Simulation summary

With optB86b-vdW, we obtain for CuAlTe2 [I-42d] a ΔHf of -0.31 eV/atom.

Calculations on BaZnOS [Cmcm] with r²SCAN+rVV10 yield a lattice parameter along the a axis of 3.939 Å, a b-axis lattice constant of 12.813 Å and a cell length c of 6.090 Å. When BaZnOS (Cmcm) is measured, a = 3.962, b = 12.854, c = 6.117 Å (240 K, diffraction, on the paper's own axes).

Calculations on zinc(II) bromide [No. 142] with optB86b-vdW yield a ΔHf of -0.87 eV/atom. Experiment gives it a formation enthalpy of -328.7 kJ/mol (298 K).

With vdW-DF-cx, we obtain for γ-CuTi-type AgZr a lattice parameter along the a axis of 3.452 Å and a cell length c of 6.535 Å. In the lab, AgZr (P4/nmm) shows a = 3.468, c = 6.603 Å (diffraction).

Calculations on Bi2Ge3O9 [No. 176] with r²SCAN yield a volume per atom of 15.1 Å^3/atom. Experimentally, it has a volume of 14.86 Å³/atom (diffraction).

Calculations on B2 InPd with vdW-DF3-opt2 yield a volume per atom of 17.5 Å^3/atom.

With PBEsol, we obtain for wurtzite zinc monoxide a lattice parameter along the a axis of 3.230 Å and a cell length c of 5.213 Å. As measured, it has a = 3.252, c = 5.203 Å.

With optB88-vdW, we obtain for cubic RbBH4 [F-43m] a volume per atom of 13.6 Å^3/atom.

With BEEF-vdW, we obtain for AlCTa2 MAX phase [No. 194] a C33 of 333 GPa, a C44 of 154 GPa and a C66 of 112 GPa.

With DD-r²SCANH with spin-orbit coupling, we obtain for Ba2HgS5 [Pnma] (on the r2SCAN+rVV10 structure) a calculated VBM–CBM gap of 3.21 eV.

With HSE06, we obtain for monoclinic boron trisulfide [No. 14] a b-axis lattice constant of 10.883 Å, a cell length c of 19.370 Å and a β angle of 91.87 deg.

Calculations on galenobismutite (Bi2PbS4) with OFR2 yield a ΔHf of -0.47 eV/atom.

With HSE06, corrected for spin-orbit coupling, we obtain for Bi12TiO20 [I23] a calculated VBM–CBM gap of 3.30 eV. Experiment gives it an optical gap of 2.9 eV (sillenite, approximate absorption edge).

Calculations on bcc Fe [Im-3m] with BEEF-vdW yield a lattice parameter along the a axis of 2.858 Å. As measured, it has a = 2.866 Å (bcc, ferrite phase in carbon steel).

With HSE06+D3, we obtain for Be2(BO3)(OH) [Pbca] a ΔHf of -2.46 eV/atom.

Calculations on D022 tantalum trialuminide [No. 139] with PET-OMATPES (a learned potential that was trained on r²SCAN), at its own relaxed structure and not DFT's yield a ΔHf of -0.38 eV/atom. Experiment gives it a formation enthalpy of -95.3 kJ/mol, or -0.247 eV/atom (298 K, Knudsen effusion mass spectrometry).

With BEEF-vdW, we obtain for hexagonal close-packed titanium a volume per atom of 17.3 Å^3/atom. In experiments on it, the volume is 17.64 Å³/atom (diffraction).

Calculations on A15 V3Si [Pm-3n] with MS2 yield a volume per atom of 12.8 Å^3/atom. Experiment gives it a volume of 13.24 Å³/atom (diffraction).

Calculations on body-centered cubic elemental lithium with B3LYP yield a lattice parameter along the a axis of 3.428 Å. When it is measured, a = 3.509 Å (cI2, 298 K).

With rev-vdW-DF2, we obtain for Au2K2S4Sn [No. 2] a ΔHf of -0.71 eV/atom.

Calculations on rutile iridium(IV) oxide with r²SCAN0 yield a volume per atom of 10.4 Å^3/atom. In experiments on it, the volume is 10.68 Å³/atom (diffraction).

Calculations on CsCl-type IrZr with PBE yield a volume per atom of 18.1 Å^3/atom. Experimentally, IrZr (Pm-3m) has a volume of 18.26 Å³/atom (diffraction).

With BLYP, we obtain for B4Mn3 [No. 71] a volume per atom of 8.3 Å^3/atom. In experiments on B4Mn3 (Immm), the volume is 8.24 Å³/atom (diffraction).

Calculations on RhGe [Pnma] with PBE0 yield a volume per atom of 14.8 Å^3/atom. Experimentally, RhGe (Pnma) has a volume of 15.01 Å³/atom (diffraction).

With vdW-DF3-opt2, we obtain for AsK3Nb2Se11 [No. 9] a volume per atom of 27.2 Å^3/atom. When it is measured, the volume is 27.76 Å³/atom (diffraction).

With PBE+D3, we obtain for dipotassium peroxide [No. 64] a volume per atom of 18.9 Å^3/atom. Experiment gives it a volume of 19.10 Å³/atom (diffraction).

Calculations on alunite (Al3H6KO14S2) with r²SCAN+D4 yield a ΔHf of -2.03 eV/atom. As measured, it has a formation enthalpy of -5170 kJ/mol (alunite, 298 K).

With HSE06, we obtain for Ba2CuO6Te [No. 12] (remark: the highest polar mode's) a zone-centre transverse optical phonon frequency of 731 cm^-1.

With rev-vdW-DF2, we obtain for Au2Lu [No. 139] a lattice parameter along the a axis of 3.651 Å and a cell length c of 8.917 Å. When Au2Lu (I4/mmm) is measured, a = 3.623, c = 8.875 Å (MoSi2 type).

With HSE06, we obtain for B1 silver monobromide a highest zone-center phonon frequency with LO-TO splitting of 122 cm^-1 and a Γ-point LO phonon wavenumber of 122 cm^-1. In the lab, it shows a zone-centre LO phonon of 139 cm⁻¹.

Calculations on barium manganese tetrafluoride [No. 36] with r²SCAN yield a cohesive energy of 5.01 eV/atom.

Calculations on Mn2ZnAs2 [P-3m1] with LDA (remark: it relaxed far from the starting structure) yield a lattice parameter along the a axis of 3.525 Å and a cell length c of 6.937 Å. Experimentally, it has a = 4.099, c = 6.572 Å (diffraction).